Calculations on rhombohedral sodium metaniobate [R3c, No. 161] with DFT (PBEsol) yield a volume of 12 Å³ per atom. Experimentally, it has a volume of 11.93 Å³/atom (84 K, diffraction).